Calculated properties

GeZr2TiO8 [No. 12]
functional: r2SCAN meta-GGA
calculated band gap: 1.95 eV

ordered ZnS0.5Se0.5 [No. 115]
functional: GW (G0W0 from PBEsol)
calculated band gap: 2.37 eV

Ti2RuCu [P4mm]
functional: DFT-LDA
calculated band gap: 0.00 eV

hafnium zirconium tin selenide Hf2ZrSnSe8, atomically thin sheet, biaxial strain ε∥ = +1%
functional: SCAN
calculated band gap: 0.00 eV

cubic Rb2Se, under 4 GPa pressure
functional: SCAN
calculated band gap: 2.46 eV

Ba-Nb-Pt compound BaNbPt4 [No. 216]
functional: revTPSS
calculated band gap: 0.00 eV

Rb-Au compound RbAu5 [No. 191], at the lattice parameters of BaAu5
functional: DFT-LDA
calculated band gap: 0.00 eV

BiSbTe3 [No. 11], +1% biaxial strain parallel to (001)
functional: DFT-LDA
calculated band gap: 0.00 eV

barium titanium tin oxide Ba2TiSnO6 [No. 123]
functional: PBE0
calculated band gap: 3.98 eV

Mo2W2S7Te [No. 156], +0.75% biaxial strain parallel to (0001)
functional: PBE+D3(BJ)
calculated band gap: 0.22 eV

InAl2As3 [P3m1]
functional: PBE0@PBE
calculated band gap: 2.25 eV

W3TaS2Se6 [No. 6], under uniaxial strain of +1.5% in the [001] direction, other dimensions fixed
functional: GFN1-xTB (tight binding)
calculated band gap: 0.00 eV

SnCsClI2 [No. 123]
functional: GW (G0W0 from PBE)
calculated band gap: 1.03 eV

MoSTe [No. 160]
functional: GW (G0W0 from PBE)
calculated band gap: 0.57 eV

SnSSe [P3m1]
functional: r²SCAN+D3(BJ)
calculated band gap: 0.71 eV
lab value: SnSSe (alloy, P-3m1): band gap = 1.59 eV (nanostructure, diffuse reflectance)

AgH4AsO4 [P2/m]
functional: HSE06@PBE
calculated band gap: 2.37 eV

Sc2GaAlO6 [R3]
functional: HSE06 hybrid DFT
calculated band gap: 6.34 eV

rubidium lithium tantalum oxide RbLiTa2O6 [No. 160]
functional: HSE06@PBE
calculated band gap: 4.38 eV

AuLi3 [Pm-3m]
functional: revPBE
calculated band gap: 0.00 eV

ordered Si0.5Ge0.125Sn0.375 [No. 160], +0.8% biaxial strain parallel to (0001)
functional: r2SCAN meta-GGA
calculated band gap: 0.00 eV

niobium ruthenium nitride Nb3RuN4 [No. 156], +0.75% biaxial strain parallel to (0001)
functional: DFT (PBE)
calculated band gap: 0.00 eV

GaBNAs [No. 187]
functional: DFT-LDA
calculated band gap: 0.60 eV

bismuth telluride Bi2Te3, atomically thin sheet
functional: r2SCAN meta-GGA
calculated band gap: 1.24 eV

Cd2ZnMg3S3Se3 [No. 8], -3% [010] uniaxial strain
functional: r2SCAN meta-GGA
calculated band gap: 2.17 eV